We ran SCAN0 on BaO6PdS2 (C2/c) and found that its computed band gap is 4.1 eV.

We ran HSE06 on CuIr2Sn2 (C2/m) and found that its computed band gap is 0.0 eV.

When Ga4InIrY (P4/mmm) is calculated with LDA, the computed band gap is 0.0 eV.

When Ba3As2 (P-3m1) is calculated with PBEsol+D3, the computed band gap is 0.7 eV.

We ran LDA on O3RaTi (Pm-3m) (on the lattice of RaHfO3) and found that its computed band gap is 1.5 eV.

When B3Ba4N6Na (Im-3m) is calculated with SG4, the computed band gap is 2.1 eV.

We ran HSE06 on BiO8Sb3 (C2) and found that its computed band gap is 3.8 eV.

When BiMg2Na3O6 (C2/m) is calculated with HISS+SOC, the computed band gap is 4.7 eV.

We ran LDA on Al3As2N (I-4m2) (+4.5% biaxial strain in the (001) plane) and found that its computed band gap is 0.9 eV.

When CoI6Pb2 (C2/m) is calculated with HSE06, the computed band gap is 2.3 eV.

We ran HISS on LiSTe2 (Cm) and found that its computed band gap is 0.0 eV.

When MgNi2P2 (Fmmm) is calculated with HSE12, the computed band gap is 0.0 eV.

We ran mBEEF on Ca2S3Y (P-3m1) (+3% uniaxial strain along [0001]) and found that its computed band gap is 0.0 eV.

When CdZn6S7 (R3m) is calculated with HISS+SOC, the computed band gap is 3.3 eV.

We ran LDA on GeSi4Sn (Imm2) (at 1 GPa) and found that its computed band gap is 0.2 eV.

When Ca3F8Pb (Pm-3m) is calculated with HSE06, the computed band gap is 6.5 eV.

We ran vdW-DF-C09 on MnNbO6V (P1) and found that its computed band gap is 0.6 eV.

When Zr2MoAu (Fm-3m) is calculated with BEEF-vdW, the computed band gap is 0.0 eV.

When AlGaN4Sc2 (P4/mmm) (+2.4% biaxial strain in the (001) plane) is calculated with r²SCAN50, the computed band gap is 4.5 eV.

We ran PBE0 on ordered AlP0.5Sb0.5 (P3m1) (at 4 GPa) and found that its computed band gap is 1.7 eV.

We ran HSE06 on C2CoN2S2 (P-1) and found that its computed band gap is 2.4 eV. When C2CoN2S2 (C2/m) is measured, the band gap is 3.2 eV (powder, diffuse reflectance).

When CuLiNi4 (P2/m) is calculated with HSE06, the computed band gap is 0.0 eV.

When Sn2Pt2S7Te (Cm) (+5.4% shear strain between [001] and [010]) is calculated with HSE06, the computed band gap is 1.1 eV.

When Mo3Cu (Pm-3n) (on the lattice of Mo3Al) is calculated with PBEsol, the computed band gap is 0.0 eV.

When AlB2N3 (Imm2) is calculated with r²SCAN, the computed band gap is 3.7 eV.

We ran HISS on antiperovskite CSnY3 and found that its computed band gap is 0.0 eV.

When TaTiC (Cm) (on the lattice of TaVC) is calculated with HISS, the computed band gap is 0.0 eV.

We ran HSE06 on MoTa2 (Cmcm) and found that its computed band gap is 0.0 eV.

We ran evGW0@PBEsol on Ga2S2Te (Cc) and found that its computed band gap is 3.0 eV.

We ran optPBE-vdW on CsCuSe (Cmcm) (+2.4% uniaxial strain along [100], other dimensions held) and found that its computed band gap is 1.6 eV.

When Co2ZnSn (Fm-3m) (+0.8% biaxial strain in the (110) plane) is calculated with rMGGAC, the computed band gap is 0.0 eV.

We ran PBEsol on germanium (P4_32_12) (+1.12% shear strain between [110] and [001]) and found that its computed band gap is 0.4 eV.